First-principles data

Formula & Symmetry & System & Method & Remark & Result & measured \\
\hline
AuAgPd$_2$In & R3m & - & MACE-MPA-0 (machine-learned potential) & - & K$_0$ 101 GPa & - \\
AuIF6 & Fm-3m & - & GGA-PBEsol & without LO-TO splitting & highest phonon wavenumber at q = 0 (without LO–TO splitting) 441 cm^-1 & - \\
CuSnSb2 & I-42d & at 3 GPa & BEEF-vdW & - & atomic volume 29.5 Å³ per atom & - \\
Lu$_2$ZnGe$_2$ & Immm & - & BLYP & - & density of electronic states g(E) within roughly 0.2 eV on either side of the Fermi level 0.681 states/eV per atom & - \\
FeGaIn & Pmmm & on the lattice of FeGaAl & r²SCAN & - & density of electronic states g(E) within roughly 0.2 eV on either side of the Fermi level 0.363 states/eV per atom; mean Fermi velocity ⟨v$_F$⟩ 6.309 10⁵ m/s; spin polarization around the Fermi energy 12.59 %; max. atomic spin moment m$_s$ 1.753 Bohr magnetons & - \\
GaBiSe2Te & P3m1 & -0.8% biaxial strain in the (0001) plane & LDA & - & atomic volume 25.0 Å³ per atom & - \\
ordered Ge$_{0.5}$Si$_{0.5}$C & R3m & at 4.5 GPa & HSE & - & density of electronic states g(E) within roughly 0.2 eV on either side of the Fermi level 0.145 states/eV per atom & - \\
CrPt$_2$In & P4/mmm & - & PET-OMat-S (machine-learned potential) & - & K$_0$ 143 GPa & - \\
Hf$_2$ZrNi$_4$As$_4$ & I$\bar{4}$2m & - & MACE-MPA-0 (machine-learned potential) & - & elastic stiffness constant C$_{44}$ 58.89 GPa; Hill-averaged Poisson ratio 0.299; longitudinal wave speed c$_L$ in a polycrystal 4.968 km/s; polycrystalline transverse sound velocity 2.658 km/s; Debye temperature from elastic constants 342.3 K & - \\
Rb2CdPbTe4 & I-42m & - & BLYP+D3 & - & G$_{Hill}$ 10.75 GPa; modulus of elasticity (Hill average) 27.46 GPa; elastic stiffness constant C$_{11}$ 32.74 GPa; elastic stiffness constant C$_{12}$ 15.05 GPa; elastic stiffness constant C$_{13}$ 11.05 GPa; elastic stiffness constant C$_{33}$ 45.49 GPa & - \\
In$_3$AsSb$_2$ & P$\bar{3}$m1 & P3m1 order with 33% unlike pairs & HSE & doubtful: a label or description may not fit the structure that was computed & theoretical VBM–CBM gap 0.00 eV & - \\
ordered Hf$_{0.5}$Ti$_{1.5}$N & Imma & - & GGA-PBEsol & - & atomic volume 12.8 Å³ per atom & - \\
indium(III) antimonide & Cmcm & at 4 GPa & GGA-PBEsol & - & atomic volume 25.1 Å³ per atom & InSb (F-43m) at ambient pressure: volume 33.98 Å³/atom (diffraction) \\
La$_2$GeBr$_2$ & P$\bar{3}$m1 & - & HSE12s & - & theoretical E$_g$ (direct) 0.708 eV & - \\
ordered Ba$_{0.5}$Sr$_{0.5}$Sc$_2$O$_4$ & P$\bar{3}$1m & - & DSH & - & theoretical E$_g$ (direct) 6.891 eV & - \\
ordered ZrAuAl$_{0.25}$Ga$_{0.75}$ & P$\bar{4}$3m & +2% uniaxial strain along [001] & LDA+SOC & - & atomic volume 19.7 Å³ per atom & - \\
LiAg$_2$TaSe$_4$ & I$\bar{4}$ & -1.5% uniaxial strain along [100] & HSE & - & theoretical E$_g$ (direct) 2.513 eV; E$_{strain}$ 0.493 meV/atom; stress along the uniaxial loading direction (positive for tension) -0.372 GPa & - \\
Sc$_5$YN$_6$ & P4/mmm & - & PBEsol0 & - & theoretical E$_g$ (direct) 1.540 eV & - \\
Zr4PtIn2Ga & I4mm & - & HSE03 & - & theoretical VBM–CBM gap 0.00 eV & - \\
BaSrHfS4 & Cmmm & +1% biaxial strain in the (001) plane, other dimensions held & r2SCAN+SOC & doubtful & conduction-band effective mass 0.28 mₑ & - \\
InAlPSb & P-4m2 & - & r²SCAN & - & theoretical VBM–CBM gap 0.68 eV & - \\
Mg2C3 & Pnnm & +1% biaxial strain in the (001) plane & GGA-PBEsol & doubtful & hole conductivity effective mass (directional harmonic mean) 1.244 mₑ & - \\
BaYCu2Si2 & P-3m1 & on the lattice of BaYCu2Ge2 & r²SCAN & - & average nearest-neighbor distance ⟨d$_{NN}$⟩ 2.747 Å; mean Si-site bond distance (CN = 3) 2.513 Å & - \\
pentavanadium octasulfide & C2/m & - & TM & - & density of electronic states g(E) within roughly 0.4 eV on either side of the Fermi level 0.468 states/eV per atom; spin polarization around the Fermi energy 55.62 %; max. atomic spin moment m$_s$ 1.829 Bohr magnetons & ordered moment 1.5 μB (for V, neutron diffraction) \\
In3Ba2SrAsSb2 & Amm2 & - & PET-OMat-S (machine-learned potential) & doubtful: it relaxed to a cell whose proportions differ from the given one's by over 8%; without LO-TO splitting & highest phonon wavenumber at q = 0 (without LO–TO splitting) 155 cm^-1 & - \\
zinc(II) selenide & R3m & - & HSE & - & density ρ 5.172 g cm⁻³; average nearest-neighbor distance ⟨d$_{NN}$⟩ 2.468 Å; a 4.028 Å; length of lattice vector c 29.69 Å; mean Se-site bond distance (CN = 4) 2.469 Å & ZnSe (phase not stated): density 5.28 g/cm³ (4 K) \\
CoPd$_2$Ni$_6$ & C2/m & - & GGA-PBEsol & - & net magnetic moment μ 0.74 μ_B/atom & - \\
FeCo$_9$Ni$_2$ & P3m1 & - & GGA-PBEsol & - & theoretical VBM–CBM gap 0.00 eV & - \\
ZrNi$_3$Ge$_2$Si$_2$ & Pm & - & GGA-PBEsol & - & lowest zone-centre optic mode frequency (negative when imaginary) 72.36 cm^-1 & - \\
AgCuHgSnTe4 & I-4 & +1.5% uniaxial strain along [100] & r²SCAN & - & atomic volume 32.1 Å³ per atom & - \\
ordered MgMo$_{0.75}$W$_{0.25}$N$_2$ & Imm2 & - & MACE-MPA-0 (machine-learned potential) & - & atomic volume 10.1 Å³ per atom & - \\
PtNi$_3$ & I4/mmm & - & PBEsol+SOC & - & net magnetic moment μ 0.57 μ_B/atom & Ni0.75Pt0.25 (alloy): saturation moment per atom 0.44 μB \\